Calculated properties

Ga3AuPt2 (C2)
functional: GGA-PBEsol
remark: doubtful: the cell and its end members may not have kept one structure
energy of mixing from AuGa and PtGa in the Amm2 structure: 21.82 meV/atom

geikielite (magnesium metatitanate) (R-3)
functional: DFT-LDA
volume: 10 Å³ per atom
observed: volume = 10.25 Å³/atom (diffraction)